Formula; Symmetry; Case; measured; Theory; Result
SnO₂; P6₂22; -; SnO2 (P42/mnm): electronic permittivity 4.05 (average over crystal directions), refractive index 2.1; DFT (PBE); "min. optical phonon freq. at Γ (imag. as negative) -93.56 cm⁻¹; average high-frequency dielectric constant 3.100; directionally averaged long-wavelength refractive index 1.761"
Ti₄MgO₈; R3̄m; -; -; GFN1-xTB (tight binding); DOS within ~0.4 eV of EF 0.640 states/eV per atom
In₂AgLiSe₄; I4̄; -; -; PBE+D3; "hole effective mass (harmonic mean over directions) 0.290 m0; polycrystalline shear modulus in the Voigt-Reuss-Hill approximation 13.28 GPa; aggregate Young's modulus Y (VRH) 36.08 GPa; elastic stiffness constant C11 51.49 GPa; elastic stiffness constant C12 36.63 GPa"
MoWSTe₃; Pmc2₁; (001)-plane biaxial strain: +2%; -; rev-vdW-DF2; average volume per atom 24.5 Å^3/atom